Simulation summary

Q: What does PBEsol give for the neutral gallium vacancy (VGa) in Ga<sub>2</sub>AlN<sub>3</sub> (space group No. 44) (30-atom simulation cell)?
A: The computed largest energy gap near the Fermi level is 1.840 eV and the computed E<sub>gap</sub> (HOMO-LUMO) is 0.387 eV.
As measured, Ga2AlN3 (alloy, P63mc) has a band gap of 4.09 eV (film, photoluminescence peak).

Task: estimate the PBE+U result for TiSi3O8 (space group Cmmm).
Answer: computed largest energy gap near the Fermi level 2.412 eV and computed E<sub>gap</sub> (HOMO-LUMO) 2.412 eV

Q: What does mBJ give for GeSi<sub>2</sub> (space group No. 2)?
A: The computed largest energy gap near the Fermi level is 1.104 eV and the computed E<sub>gap</sub> (HOMO-LUMO) is 1.104 eV.

Q: What does HSE06@PBE give for a neutral zinc antisite on the magnesium site (ZnMg) in MgZn<sub>3</sub>O<sub>4</sub> (space group No. 6) (32-atom simulation cell)?
A: The computed largest energy gap near the Fermi level is 3.001 eV and the computed E<sub>gap</sub> (HOMO-LUMO) is 3.001 eV.
Experiment gives MgZn3O4 (alloy, P63mc) a band gap of 3.83 eV (film, optical absorption).

Q: What does HSE06 give for Cd substituting for Ga in In2ScGaO6 (space group R3) (1 in 4)?
A: The computed largest energy gap near the Fermi level is 3.124 eV, the computed E<sub>gap</sub> (HOMO-LUMO) is 0.000 eV, the total magnetic moment per cell is 1 Bohr magnetons and the highest spin moment of any atom is 0.130 Bohr magnetons.

Task: estimate the PBEsol result for a cerium-on-aluminum substitution (CeAl) in GaAlO<sub>3</sub> (space group No. 155) (1 out of 8).
Answer: computed largest energy gap near the Fermi level 3.392 eV and computed E<sub>gap</sub> (HOMO-LUMO) 0.000 eV
Experiment gives GaAlO3 (alloy, R-3c) a band gap of 6.45 eV (film, XPS energy-loss onset).

Q: What does r²SCAN give for a hafnium-on-zirconium substitution (HfZr) (site 2 of 2) in Zr<sub>2</sub>GeSiO<sub>8</sub> (space group No. 82) (1 out of 4)?
A: The computed largest energy gap near the Fermi level is 4.865 eV and the computed E<sub>gap</sub> (HOMO-LUMO) is 4.865 eV.

Task: estimate the SCAN result for a neutral Te vacancy (site 3 of 3) in a sheet of Ga2TeSe (36-atom cell).
Answer: computed largest energy gap near the Fermi level 1.280 eV and computed E<sub>gap</sub> (HOMO-LUMO) 1.280 eV